Simulation summary

- tolbachite (CuCl$_2$): B3LYP (remark: it relaxed far from the starting structure) theoretical minimum direct energy gap 3.07 eV
- α-Li$_2$IrO$_3$ in C2/m: r²SCANh spin contribution to the Ir magnetic moment 0.00 Bohr magnetons [expt.: ordered moment 0.4 μB (for Ir, 5.9 K, neutron powder diffraction)]
- Tb3Fe5O12 in Ia-3d: PBE0 (remark: 4f moments left out) magnetic moment 0.25 Bohr magnetons per atom [expt.: saturation moment per atom 0.91 μB (garnet)]
- Na$_3$WO$_4$Cl in P4/nmm: revTPSS formation enthalpy -2.05 eV atom⁻¹
- YRh2 in Fd-3m: vdW-DF3-opt2 formation enthalpy -0.75 eV atom⁻¹ [expt.: formation enthalpy -196 kJ/mol (by direct-synthesis calorimetry)]
- awaruite (FeNi$_3$): RPBE C$_{33}$ 253 GPa, C$_{44}$ 122 GPa, C$_{66}$ 122 GPa [expt.: C44 124 GPa (298 K)]
- gillespite (BaFeSi$_4$O$_{10}$): revPBE+D3 (remark: D3 may have made this false) spin contribution to the Fe magnetic moment 3.33 Bohr magnetons
- orthorhombic K$_2$SO$_4$: HSE06+D3 (remark: the highest polar mode's) zone-centre transverse optical phonon frequency 1205 cm-1